First-principles data

When TaTi2Fe3Co3Si3 (Imm2) is calculated with r²SCAN, the magnetic moment is 0.33 μB/atom.
We ran r²SCAN on Ba2CaPbTe4 (P2/m) (remark: doubtful) and found that its electron effective mass is 0.42 m_e.
When Nb4CN3 (P-3m1) is calculated with PBEsol, the lowest optical phonon at the zone centre (negative if imaginary) is 114.3 cm⁻¹, the resistivity from phonons at 300 K (in the basal plane) is 17.57 μΩ cm, the resistivity from phonons at 300 K (along c) is 33.06 μΩ cm, the electron-phonon coupling constant λ is 0.282 and the electrons' mean free path at 300 K is 9.546 nm.
We ran PBEsol on KYTe2 (R3m) and found that its volume is 34.4 Å³/atom.
We ran r²SCAN on NiCu (P-6m2) and found that its volume is 10.9 Å³/atom.
We ran MGGAC on In4AlP4Sb (R3m) (on the lattice of In4AlAs4Sb) and found that its calculated smallest direct gap is 0.924 eV.
We ran r²SCAN on Al4RhNi (I4/mmm) (on the lattice of Mg4RhNi) and found that its density of states within about 0.2 eV of the Fermi level is 0.439 states/eV per atom, its Drude plasma energy (mean over directions) is 5.531 eV, its Drude plasma energy (in the basal plane) is 6.135 eV, its Drude plasma energy (along c) is 4.061 eV, its resistivity times mean free path, ρλ (mean over directions) is 12.44 10⁻¹⁶ Ω m² and its resistivity times mean free path, ρλ (in the basal plane) is 9.894 10⁻¹⁶ Ω m².
When AgLi2LaP2 (P-3m1) is calculated with PBEsol, the lowest optical phonon at the zone centre (negative if imaginary) is 65.67 cm⁻¹.
Experimentally, BiOF (P4/nmm) has a band gap of 3.4 eV. We ran HSE06 on BiOF (R-3m) and found that its calculated band gap is 4.39 eV.
We ran LMBJ on Cd3ZnSe4 (R3m) and found that its calculated band gap is 2.00 eV.
We ran HSE06 on Mg2CdZnO4 (R3m) (+2% uniaxial strain along [0001]) and found that its calculated smallest direct gap is 2.930 eV.
When ScZr3N (Pm-3m) is calculated with r²SCAN, the bulk modulus is 128 GPa.
We ran HSE12s on α-rhombohedral B (remark: without LO-TO splitting) and found that its highest zone-center phonon is 1225 cm-1.
We ran PBEsol on CoNi3Ag2 (P2/m) and found that its density of states within about 0.2 eV of the Fermi level is 1.168 states/eV per atom, its spin polarisation near the Fermi level is -69.08 %, its shear modulus (Hill average) is 60.63 GPa, its Young's modulus (Hill average) is 163.0 GPa, its largest spin moment on one atom is 1.796 μB and its Poisson's ratio (Hill average) is 0.344.
We ran r2SCAN+D3(BJ) on Zr3TeSe5 (P31m) (on the lattice of Ti3TeSe5) (remark: without LO-TO splitting) and found that its highest zone-center phonon is 280 cm-1.
As measured, HgBr2 (Cmc21) has a band gap of 3.3 eV. We ran DD-r2SCANH on HgBr2 (P3m1) and found that its calculated smallest direct gap is 3.355 eV.
When SrAlSi (Cmcm) (on the lattice of CaAlSi) is calculated with revTPSS, the density of states within about 0.2 eV of the Fermi level is 0.499 states/eV per atom.
We ran PBEsol on Mg4ZnS5 (I-4m2) and found that its calculated band gap is 2.91 eV.
We ran r²SCAN on BaNi2Ti2O7 (I4/mmm) (remark: not the ground state) and found that its magnetic moment is 0.33 μB/atom.
When L12 TaCo3 (Pm-3m) (+2.4% biaxial strain in the (111) plane, other dimensions held) is calculated with HSE06, the density of states within about 0.2 eV of the Fermi level is 0.360 states/eV per atom, the mean Fermi velocity is 4.209 10⁵ m/s, the energy relative to the unstrained cell is 26.65 meV/atom and the mean in-plane stress, positive in tension is 14.43 GPa.
We ran LDA on PbSnSe2 (P4/mmm) and found that its calculated band gap is 0.00 eV.
When GaAl2Sb3 (P3m1) (at 4 GPa) is calculated with SCAN+rVV10, the volume is 27.3 Å³/atom.
When Au6Pd (P4/mmm) is calculated with SOGGA, the formation energy is 0.05 eV/atom.
When CsAgS (P63/mmc) is calculated with PET-OMAD-S (machine-learned potential), the lowest optical phonon at the zone centre (negative if imaginary) is 48.38 cm⁻¹.